{"formula": "TiNpScO6", "sg": "P4_2nm", "xc": "DFT-r2SCAN", "electron effective mass mn* (density of states) [mₑ]": 3.4, "effective density of states in the conduction band at 300 K [per cm³]": 1.6e+20, "gap to the next-higher conduction band in the same spin channel [eV]": 0.00, "separation between Ec↑ and Ec↓ [eV]": 0.42, "hole effective mass mh* [mₑ]": 13, "hole DOS mass mdh [mₑ]": 17}
{"formula": "AcCa2LiSe4", "sg": "P2/m", "xc": "r2SCAN+rVV10", "mean Bader basin volume V_Bader of Li [Å3]": 4.6, "mean Bader basin volume V_Bader of Ca [Å3]": 14.0, "mean Bader basin volume V_Bader of Ac [Å3]": 24.9, "mean Bader basin volume V_Bader of Se [Å3]": 39.9}
{"formula": "ScBi2Na3O6", "sg": "C2/m", "xc": "r2SCAN shifted to the HSE06 gap", "refractive index n (λ → ∞)": 2.19, "ion-clamped dielectric constant": 4.81, "refractive index at a wavelength of 589 nm": 2.29, "birefringence in the long-wavelength limit": 0.190, "refractive-index anisotropy at 589 nm": 0.208, "E_onset (direct absorption, α = 1/μm) [eV]": 3.50}
{"formula": "Ru2TaSc", "sg": "Pmma", "xc": "DFT-r2SCAN", "3d-projected electron count per Sc site in the occupied bands": 1.8, "occupied Sc 3d band centre relative to EF [eV]": -2.49, "5d-projected electron count per Ta site in the occupied bands": 3.7, "occupied Ta 5d band centre relative to EF [eV]": -3.55, "4d-projected electron count per Ru site in the occupied bands": 7.4, "occupied Ru 4d band centre relative to EF [eV]": -2.95}
{"formula": "V5O12", "sg": "P1", "xc": "r2SCAN+U", "3d-projected electron count per V site in the occupied bands": 2.9, "DOS-weighted average of E − E_VBM over occupied V 3d states [eV]": -4.49, "2p-projected electron count per O site in the occupied bands": 4.7, "DOS-weighted average of E − E_VBM over occupied O 2p states [eV]": -3.77}
{"formula": "La2VN3", "sg": "C2/c", "xc": "DFT-r2SCAN", "formation enthalpy [eV per atom]": -1.51}
{"formula": "ReMgF6", "sg": "R-3", "xc": "DFT-r2SCAN", "energy above the convex hull [meV atom⁻¹]": 0.0, "crystal binding energy relative to isolated atoms [eV per atom]": 4.72, "ρ [g/cm3]": 5.13, "heat of formation with spin-orbit effects included [eV per atom]": -2.898}
{"formula": "MgRh2Zn8", "sg": "C2/m", "xc": "DFT-r2SCAN", "unscreened free-carrier plasma energy ħω_p [eV]": 5.48, "lowest of the three principal unscreened plasma energies [eV]": 4.54, "lowest plasmon energy [eV]": 13.47, "plasmonic quality factor −ε1/ε2 at 633 nm": 0.39, "fraction of incident sunlight absorbed by an opaque specimen [%]": 34, "visible transmittance T_vis at a film thickness of 10 nm [%]": 27}
{"formula": "AsN2Se2", "sg": "C2/m", "xc": "r2SCAN+rVV10", "4s-projected electron count per As site in the occupied bands": 1.8, "occupied As 4s band centre relative to EF [eV]": -10.92, "4p-projected electron count per As site in the occupied bands": 2.4, "occupied As 4p band centre relative to EF [eV]": -4.24, "2p-projected electron count per N site in the occupied bands": 3.0, "occupied N 2p band centre relative to EF [eV]": -6.63}
{"formula": "GaAgMgCa", "sg": "F-43m", "xc": "DFT-r2SCAN", "shortest Ca–Ag distance [Å]": 3.02, "shortest Ca–Ga distance [Å]": 3.02, "shortest Mg–Ag distance [Å]": 3.02}
{"formula": "Cu3Ca4Si", "sg": "Pmm2", "xc": "DFT-r2SCAN", "CIELAB lightness L*": 77, "color coordinate a*": -2, "CIE b*": 8, "CIELAB chroma C*": 9}
{"formula": "AlScZnO4", "sg": "Imma", "xc": "r2SCAN shifted to the HSE06 gap", "index of refraction for a-polarized light (589 nm)": 1.87, "RI at 589 nm (along b)": 1.93, "refractive index n in the crystallographic c direction at λ = 589 nm": 1.89}
{"formula": "calcium hafnium oxide", "sg": "Imma", "xc": "DFT-r2SCAN", "mean net atomic charge of Ca from Bader analysis [e]": 1.61, "mean net atomic charge of Hf from Bader analysis [e]": 2.69, "mean net atomic charge of O from Bader analysis [e]": -1.43}
{"formula": "LaCe2PbSn6", "sg": "Cmmm", "xc": "DFT-r2SCAN", "mean atomic volume [Å3/atom]": 28.4}
{"formula": "manganese(II) orthogermanate", "sg": "Pbam", "xc": "r2SCAN+U", "incompressibility [GPa]": 183, "experimental value": "Mn2GeO4 (olivine, Pnma): bulk modulus = 123 GPa (powder, 300 K, high-pressure synchrotron x-ray diffraction)"}
{"formula": "Ga3MgBa", "sg": "I-4m2", "xc": "DFT-r2SCAN", "σ_abs/V for a small spherical nanoparticle in water at λ = 400–700 nm [μm²/μm³]": 13, "σ_abs/V for a small spherical nanoparticle in water at λ = 700–1350 nm [μm²/μm³]": 5.5}
{"formula": "adamite-type cobalt hydroxide phosphate", "xc": "DFT-HSE06", "size of the largest magnetic moment inside any cobalt atomic sphere [Bohr magnetons]": 2.61}
{"formula": "Al2Ba3N4", "sg": "C2/c", "xc": "DFT-r2SCAN", "5p-projected electron count per Ba site in the occupied bands": 5.9, "DOS-weighted average of E − E_VBM over occupied Ba 5p states [eV]": -12.50, "3p-projected electron count per Al site in the occupied bands": 1.0, "DOS-weighted average of E − E_VBM over occupied Al 3p states [eV]": -2.64, "2p-projected electron count per N site in the occupied bands": 4.6, "DOS-weighted average of E − E_VBM over occupied N 2p states [eV]": -1.60}
{"formula": "Tm2PbS4", "sg": "Pnma", "xc": "DFT-r2SCAN", "mean net atomic charge of Pb from Bader analysis [e]": 1.16, "mean net atomic charge of Tm from Bader analysis [e]": 1.99, "mean net atomic charge of S from Bader analysis [e]": -1.29}
{"formula": "TaMnSi", "sg": "P-62m", "xc": "DFT-r2SCAN", "density of states at the Fermi level [per eV per atom]": 0.50}
{"formula": "Rb2MnSiS4", "sg": "Fddd", "xc": "r2SCAN+rVV10 shifted to the HSE06 gap", "E_onset (direct absorption, α = 1/μm) [eV]": 4.14, "computed blueshift of the absorption onset from the bandgap [eV]": 0.09, "E_onset (direct absorption, α = 10/μm) [eV]": 4.98, "α_dir(589 nm) [per μm]": 0.00, "ideal solar conversion efficiency of a 0.5 micron thick PV cell without phonon-assisted absorption [%]": 0.0}
{"formula": "GaPd3Y2Si4", "sg": "P-4m2", "xc": "DFT-r2SCAN", "remark": "metallic, and in good metals electrons carry most of the heat", "bulk modulus divided by modulus of rigidity": 3.61, "speed of longitudinal sound waves [km s⁻¹]": 5.21, "transverse sound velocity [km s⁻¹]": 2.35, "mean acoustic wave velocity [km s⁻¹]": 2.64, "ΘD [K]": 305, "κph,min [W/m-K]": 0.83}
{"formula": "LiNaGeBr4", "sg": "Imma", "xc": "r2SCAN+rVV10", "formation enthalpy [eV per atom]": -1.22}
{"formula": "CsHIF", "sg": "Cm", "xc": "r2SCAN+rVV10", "shortest H–F distance [Å]": 0.97, "shortest H–I distance [Å]": 2.27, "shortest Cs–F distance [Å]": 2.99}
{"formula": "Al3Ga7Ag", "sg": "P3m1", "xc": "DFT-r2SCAN", "σ_abs/V for a small spherical nanoparticle in water at λ = 400–700 nm [μm²/μm³]": 4.7, "σ_abs/V for a small spherical nanoparticle in water at λ = 700–1350 nm [μm²/μm³]": 1.4}
{"formula": "pentamagnesium digallide", "sg": "Ibam", "xc": "DFT-r2SCAN", "shortest Mg–Ga distance [Å]": 2.76}
{"formula": "TcMg2NaN4", "sg": "Pmn2_1", "xc": "DFT-r2SCAN", "elastic constant C11 [GPa]": 163, "elastic constant C12 [GPa]": 93.5, "elastic constant C13 [GPa]": 74.9, "elastic constant C22 [GPa]": 154, "elastic constant C23 [GPa]": 55.3, "elastic constant C33 [GPa]": 138}
{"formula": "Sn6InLa3", "sg": "Cmmm", "xc": "DFT-r2SCAN", "formation enthalpy [eV per atom]": -0.67}
{"formula": "VCeAsO", "sg": "P4/nmm", "xc": "DFT-r2SCAN", "mean atomic volume [Å3/atom]": 17.1}
{"formula": "CrGa2Te4", "sg": "P-3m1", "xc": "r2SCAN+rVV10", "gallium 4s density of states at the Fermi energy per eV per gallium atom": 0.17, "gallium 4p density of states at the Fermi energy per eV per gallium atom": 0.069, "chromium 3d density of states at the Fermi energy per eV per chromium atom": 0.83, "tellurium 5s density of states at the Fermi energy per eV per tellurium atom": 0.038, "tellurium 5p density of states at the Fermi energy per eV per tellurium atom": 0.22}
{"formula": "Al2Mg5Ca6Si11O36", "sg": "P1", "xc": "DFT-r2SCAN", "elastic constant C45 [GPa]": -11.8, "elastic constant C46 [GPa]": -2.8, "elastic constant C56 [GPa]": -2.2}
{"formula": "MnBaP2O7", "sg": "P2_1/c", "xc": "r2SCAN+U", "magnetic moment [μB per atom]": 0.00}